DFT results

MgHfO3 [R32] | DFT (PBE) | volume: 11.9 Å³/atom
BrPTl₂ [P4/mmm] | SevenNet-0 (machine-learned potential) | volume: 25.2 Å³/atom
CNNbTa [Pmm2], +2.4% (010) biaxial strain, out-of-plane dimension fixed | DFT (PBEsol) | lowest optical phonon at the zone centre (negative if imaginary): 153.3 cm⁻¹
TaW [Cmmm] | PBE+SOC | density of states at the Fermi level: 0.770 states/eV per atom | mean Fermi velocity: 6.069 10⁵ m/s
O₁₂ReW₃ [P4/mmm] | SevenNet-l3i5 (machine-learned potential) | shear modulus (Hill average): 114.3 GPa | Young's modulus (Hill average): 293.2 GPa | elastic constant C11: 587.5 GPa | elastic constant C12: 42.25 GPa | elastic constant C13: 40.17 GPa | elastic constant C33: 603.9 GPa
LaNi₂ [Fd3̄m], fixed HfNi₂ cell | DFT (PBEsol) | mean distance to the nearest neighbour: 2.552 Å | mean distance from the La site to its 16 nearest neighbours: 2.861 Å
ScIn2N3 [Cmc21], +0.5% uniaxial strain along [001] | r2SCAN meta-GGA | lattice constant a: 10.61 Å | lattice constant b: 6.120 Å | lattice constant c: 5.642 Å | density: 5.741 g/cm³ | mean distance to the nearest neighbour: 2.124 Å | shortest distance from In to its first shell of neighbours: 2.164 Å
CaO₆Zn₅ [P3m1] | HSEsol | calculated band gap: 2.40 eV
GeNbO₈Zr₂ [Pmm2] | SevenNet-0 (machine-learned potential) | lowest optical phonon at the zone centre (negative if imaginary): -130.2 cm⁻¹
AuFeNa₄O₅ [Cmcm] | PBE+U | magnetic moment: 0.00 μB/atom
Mn2OSe [R-3m] | PET-OMat-S (machine-learned potential) | elastic constant C44: 35.58 GPa
6H-SiC [P63mc] | DFT (PBE) | electron effective mass: 0.50 m_e [measured: electron mass 0.69 m_e (6H)]
ordered Ge₀.₂₅Si₀.₇₅O₂ [P321] | DFT (PBE) (remark: doubtful: it includes the strain energy of another functional's geometry) | energy relative to the P3 order: 0.013 meV/atom
HfZrN2 [P3m1] | r2SCAN meta-GGA | density of states within about 0.4 eV of the Fermi level: 0.315 states/eV per atom
Cu₂La [P6/mmm] | PET-OMat-S (machine-learned potential) | volume: 20.7 Å³/atom [measured: volume 20.76 Å³/atom (diffraction)]
NiPt₃Si₄ [Pm], biaxial ε_∥ = -1%, (010) plane | DFT (PBE) | lattice constant a: 5.445 Å | lattice constant b: 3.608 Å | lattice constant c: 5.888 Å | density: 10.86 g/cm³ | mean distance to the nearest neighbour: 2.385 Å | shortest distance from Pt to its first shell of neighbours: 2.356 Å
1T-NiTe2 [P-3m1] | DFT (PBE) | density of states within about 0.2 eV of the Fermi level: 0.529 states/eV per atom | mean Fermi velocity: 6.069 10⁵ m/s
In2Al2PAs3 [R3m], -0.8% biaxial strain in the (11-20) plane | r2SCAN meta-GGA | calculated band gap: 0.00 eV
Sc₂SeTe₂, isolated sheet | AM05 (remark: doubtful) | electron affinity: 4.67 eV
wurtzite MgTe, biaxial ε_∥ = +3%, (101̄0) plane | DFT (PBE) | lattice constant c: 7.724 Å | density: 3.550 g/cm³ | mean distance to the nearest neighbour: 2.825 Å | shortest distance from Te to its first shell of neighbours: 2.825 Å | longest distance from Te to its first shell of neighbours: 2.870 Å | strain normal to the (10-10) plane: -2.834 % [measured: unstrained MgTe (wurtzite, P63mc): a = 4.54, c = 7.39 Å (298 K), density 3.85 g/cm³]
NbNiSi [P4222] | DFT (PBE) | formation energy: -0.09 eV/atom
beta-InSe, pressurized to 1.5 GPa | PBE+D3(BJ) | lowest optical phonon at the zone centre (negative if imaginary): 22.50 cm⁻¹
CrGeO₆Sr₂ [P3̄m1] | r2SCAN+rVV10 (remark: doubtful: it includes the strain energy of another functional's geometry) | formation energy: -2.48 eV/atom
ordered Mo₀.₅W₀.₅SSe [P6̄m2], biaxial ε_∥ = +1.5%, (0001) plane | GFN1-xTB (tight binding) | calculated band gap: 1.08 eV [measured: Mo0.5W0.5SSe (alloy, P63/mmc): optical gap 1.74 eV (nanostructure, UV-Vis absorbance)]
ordered Mg₀.₅Zn₀.₅SnO₃ [R3] | DFT (PBEsol) | hole mass (harmonic mean over directions): 2.020 m_e
Ge₅Pb₄Zr [I4̄] | PET-OMat-S (machine-learned potential) | lowest optical phonon at the zone centre (negative if imaginary): 23.77 cm⁻¹
Al₂Li₃ [R3̄m] | DFT (PBE) | density of states within about 0.2 eV of the Fermi level: 0.197 states/eV per atom | Drude plasma energy (mean over directions): 5.263 eV | Drude plasma energy (in the basal plane): 5.379 eV | Drude plasma energy (along c): 5.022 eV | resistivity times mean free path, ρλ (mean over directions): 16.70 10⁻¹⁶ Ω m² | resistivity times mean free path, ρλ (in the basal plane): 15.75 10⁻¹⁶ Ω m²
ordered Si₀.₃₇₅Ge₀.₆₂₅ [Pm] | PET-OMat-S (machine-learned potential) | volume: 22.4 Å³/atom
Tl5Ga3 [C2/m] | DFT-LDA | volume: 24.4 Å³/atom
rock-salt NSc [Fm3̄m], biaxial ε_∥ = +4.5%, (001) plane | DFT (PBEsol) | lowest optical phonon at the zone centre (negative if imaginary): 135.6 cm⁻¹
TaNbSb2 [Imm2] | SevenNet-0+D3(BJ) (machine-learned potential) (remark: doubtful: it relaxed to a cell whose proportions differ from the given one's by over 8%; without LO-TO splitting) | highest zone-center phonon: 220 cm-1
Hf₂MoSi₄Ti [Pm] | SevenNet-l3i5 (machine-learned potential) (remark: without LO-TO splitting) | highest zone-center phonon: 450 cm-1